First-principles data

Crystal & Functional & Result & measured \\
\hline
KTP-type RTP & revPBE & lattice parameter a 13.276 Å; cell parameter along the b axis 6.665 Å; c-axis length 10.752 Å & a = 12.963, b = 6.503, c = 10.562 Å (293 K, diffraction, on the paper's own axes) \\
monoclinic potassium ytterbium double tungstate & optB88-vdW & lattice parameter a 10.707 Å; cell parameter along the b axis 10.340 Å; c-axis length 7.522 Å; β 130.77 deg & - \\